Computed values

crystal	space group	system	functional	remark	result	experiment
Tc2MnSi	#225	-	r²SCAN	-	formation energy -0.42 eV per atom	-
LuWRe	#74	-	r²SCAN	-	theoretical band gap 0.00 eV	-
ZrNiGe half-Heusler	-	-	HSE	-	net magnetic moment 0.00 μB per atom	-
SbPo	#225	-	PBEsol with the coupling to phonons	-	Sommerfeld coefficient γ 4.66 mJ/(mol K²)	-
ilmenite LiNbO3	-	-	r²SCAN	-	formation energy -2.77 eV per atom	LiNbO3 (R3c): formation enthalpy -1338 kJ/mol
CsNbCl6	#148	-	r2SCAN+rVV10	-	density 3.23 g/cm³; energy above competing phases 7 meV/atom; cohesive energy 3.78 eV/atom	-
W2Sb3O9(BO3)	#1	-	HSE	-	theoretical band gap 3.41 eV	-
NaZnNb3O9	#9	-	PBE0	-	theoretical least direct gap 3.98 eV; density 4.99 g/cm³	-
KGa2H2Te	#8	-	r²SCAN	-	volume 24.3 Å³ per atom	-
ZnSe6	#5	-	HSE	-	theoretical band gap 1.86 eV	-
Ac3Pt5	#189	-	linear response in PBEsol	-	electron-phonon coupling λ 0.26	-
Tl3NbTe4	#217	temperature: 600, doping: 21	scattering in proportion to the density of states in r2SCAN with spin-orbit coupling	-	Seebeck coefficient with 10²¹ electrons per cm³ at 600 K, with scattering in proportion to the density of states -69 μV/K; Seebeck coefficient with 10²¹ holes per cm³ at 600 K, with scattering in proportion to the density of states 71 μV/K	-
CaGa4	#139	-	r²SCAN	-	transmittance of daylight through a film 10 nm thick 13 %; contrast of the reflectance between polarisations at 555 nm 1 points; ratio of the second-greatest to the greatest of the three principal plasma energies 1	-
BaAl4	#139	-	r²SCAN	-	share of sunlight that a flat surface absorbs 40 %; plasmonic quality −ε1/ε2 at 532 nm 0.09; reflectance at 532 nm 62 %; transmittance of daylight through a film 10 nm thick 13 %; contrast of the reflectance between polarisations at 532 nm 4 points	-
Al2Hf5N3	#166	-	r2SCAN, for the best-conducting or the mean polarisation	above a zero of ε1 at 0.99 eV that is too damped to count	energy of the lowest plasmon for the best-conducting or the mean polarisation 15.74 eV	-
Ba2OIF	Cmme	-	r2SCAN+rVV10	-	formation energy -3.13 eV per atom	-
RbCaBi	#62	-	r²SCAN	-	theoretical band gap 1.34 eV	-
NaCaSb	#194	-	r²SCAN	-	formation energy -0.95 eV per atom	-
PdSe2	Pa-3	-	r2SCAN+rVV10	-	volume 19.9 Å³ per atom	PdSe2 (Pbca): volume 21.20 Å³/atom (diffraction)
NaAgRe2O8	I-4	-	HSE	-	theoretical least direct gap 3.91 eV	-
AlAsO3	#148	-	r2SCAN+rVV10	-	density 4.04 g/cm³; cohesive energy 5.41 eV/atom	-
Ba4CdGe6	#187	-	GGA-PBE	-	net magnetic moment 0.00 μB per atom	-
Th3Zr2BBi3	P63/mcm	-	r2SCAN+rVV10	-	theoretical band gap 0.00 eV	-
OsSi	Pm-3m	-	r²SCAN	-	phonon-limited resistivity at 300 K along the best direction in r2SCAN 4.63 μΩ cm; ratio of the highest to the lowest resistivity by direction in r2SCAN 1; phonon-limited resistivity at 77 K by Ziman's formula in r2SCAN 0.75 μΩ cm; rise of the phonon-limited resistivity with temperature at 300 K 0.371 % per K; Drude lifetime of the electrons at 300 K in r2SCAN 27.3 fs; plasma energy in r2SCAN 6.22 eV	-
La2ZnO2I4	#115	-	r2SCAN+D4	-	theoretical band gap 3.41 eV	-
Pd2CuGa	I4/mmm	-	r²SCAN	-	volume 13.7 Å³ per atom	-
PbMgTa2O6	R3	-	GGA-PBEsol	-	formation energy -2.29 eV per atom	-
CuIn3S5	#21	-	HSE06+D3	-	formation energy -0.58 eV per atom	-
Cs2HgPdCl6	#139	-	HSE	-	formation energy -1.33 eV per atom	-
BiMgTe2I	#12	-	r²SCAN	-	density 5.99 g/cm³; energy above competing phases 38 meV/atom; cohesive energy 2.64 eV/atom	-
Ti2CuBe2	#127	-	r²SCAN	-	volume 12.4 Å³ per atom	-
rutile GeO2	P42/mnm	-	r²SCAN	-	formation energy -1.82 eV per atom	formation enthalpy -580 kJ/mol (tetragonal, 298 K)